DFT results

formula; symmetry; expt.; method; remark; formation energy [eV/atom]
Mg2ScZn; I4/mmm; -; HSE06; doubtful: it includes the strain energy of another functional's geometry; -0.2
Ni3Pt; I4/mmm, #139; -; SevenNet-l3i5 (machine-learned potential); -; -0.1
BiKTe2; R-3m, #166; -; PBEsol; -; -0.6
Zn2CdSTe2; P3m1, #156; -; PBEsol; -; -0.5
GaPdRuHf; I-4m2, #119; -; r2SCAN+rVV10; -; -0.7
SnTaTi2; P4/mmm, #123; -; LDA; doubtful: it includes the strain energy of another functional's geometry; -0.3
CoRuSc4; I422, #97; -; r²SCAN; -; -0.3
AuVZr2N; P4/mmm, #123; -; SevenNet-l3i5 (machine-learned potential); -; -0.8
Hg3PbTe4; Pm-3m; -; PBEsol; -; -0.1
Sn3TeSe8; R-3m; -; LDA; doubtful: it includes the strain energy of another functional's geometry; -0.2
Zn3MgSe2Te2; Cmm2, #35; -; PET-OMat-S (machine-learned potential); -; -0.7
AlZnHf4N2; P-6m2, #187; -; HSE06; doubtful: it includes the strain energy of another functional's geometry; -1.1
In6AlP2As5; R3m; -; r2SCAN+SOC; doubtful: it includes the strain energy of another functional's geometry; -0.4
Zr3SiS8; P-3m1; -; r2SCAN+rVV10; -; -1.5
Nb2PtS6; C2/m, #12; -; TM; doubtful: it includes the strain energy of another functional's geometry; -0.9
TaKO3; C2/c, #15; TaKO3 (perovskite, Pm-3m): formation enthalpy -2.919 eV/atom (powder, calorimetry); MACE-MPA-0+D3(BJ) (machine-learned potential); -; -2.8
Tl2TeCl4IBr; I4; -; r²SCAN; -; -0.9
Ni2CoFe3Ge3; Amm2, #38; -; HSE06; doubtful: it includes the strain energy of another functional's geometry; -0.1
In2ZnS4; P-42m, #111; -; PET-OMat-S (machine-learned potential); -; -0.6
Fe6YSi6; P6/mmm, #191; -; PBEsol; -; -0.6
PdCs2H2; Pnnm, #58; -; PET-OMat-S+D3(BJ) (machine-learned potential); -; -0.2
Mo2Rh12SnGe; I4/mmm; -; vdW-DF3-opt1; -; -0.3
AlHf2N MAX phase; P6_3/mmc, #194; -; r²SCAN; -; -1.2
AgNiMg2; Fm-3m, #225; -; LDA; doubtful: it includes the strain energy of another functional's geometry; -0.2